Simulation summary

Q: What does PET-OMAD-S (machine-learned potential) give for trigonal TiHf2CN2 in P3m1, no. 156?
A: The average volume per atom is 11.0 Å^3/atom.

Task: estimate the PBEsol result for chromium aluminum carbide MAX phase (at a pressure of 3 GPa).
Answer: average volume per atom 10.6 Å^3/atom

Q: What does PBEsol give for monoclinic InAl2Sc3N6 in C2/m, no. 12?
A: The average volume per atom is 10.6 Å^3/atom.

Q: What does PBE+D3(BJ) give for monoclinic PtTiS2Se2 in P2/m, no. 10?
A: The average volume per atom is 19.3 Å^3/atom.

Q: What does PBEsol give for simple cubic bismuth in Pm-3m, no. 221?
A: The average volume per atom is 33.5 Å^3/atom.
Experimentally, Bi (R-3m) has a volume of 34.99 Å³/atom (4 K, diffraction).

Q: What does rVV10 give for α-beryllium chloride (-2% (100) biaxial strain)?
A: The average volume per atom is 21.1 Å^3/atom.
When unstrained BeCl2 (Ibam) is measured, the volume is 22.58 Å³/atom (diffraction).

Task: estimate the PBEsol result for MnFe in Pm-3m (+3% uniaxial strain along [111]).
Answer: average volume per atom 10.8 Å^3/atom

Task: estimate the SevenNet-0 (machine-learned potential) result for hexagonal HgCaOS in P6_3mc, no. 186.
Answer: average volume per atom 20.5 Å^3/atom

Q: What does PBEsol give for monoclinic ordered RuGe0.5Si0.5 in P2_1, no. 4 (+0.5% (001) biaxial strain)?
A: The average volume per atom is 13.6 Å^3/atom.

Q: What does PET-MAD-S 1.6 (machine-learned potential) give for monoclinic ZrPb2GeN4 in Cm, no. 8?
A: The average volume per atom is 16.5 Å^3/atom.

Q: What does Stillinger-Weber (force field) give for trigonal ordered Cd0.25Zn0.75Te in P3m1, no. 156?
A: The average volume per atom is 29.7 Å^3/atom.

Task: estimate the GFN1-xTB (tight binding) result for orthorhombic ordered W0.75Mo0.25S2 in Pmm2, no. 25 (-1.5% (010) biaxial strain).
Answer: average volume per atom 16.7 Å^3/atom

Q: What does AM05 give for orthorhombic VCoSe4 in Cmmm, no. 65 (at a pressure of 2.5 GPa)?
A: The average volume per atom is 18.1 Å^3/atom.

Task: estimate the PET-MAD-S 1.6 (machine-learned potential) result for tetragonal Ca3H2I4 in I4/mmm, no. 139 (at a pressure of 3 GPa).
Answer: average volume per atom 33.4 Å^3/atom

Task: estimate the PET-MAD-S 1.6 (machine-learned potential) result for orthorhombic LaInO3 in Pnma (-1% biaxial strain in the (001) plane).
Answer: average volume per atom 13.9 Å^3/atom
As measured, unstrained LaInO3 (Pnma) has a volume of 13.97 Å³/atom (295 K, diffraction).

Task: estimate the PBE+D3(BJ) result for trigonal ordered Ga0.5Al0.5P in P3m1, no. 156.
Answer: average volume per atom 20.3 Å^3/atom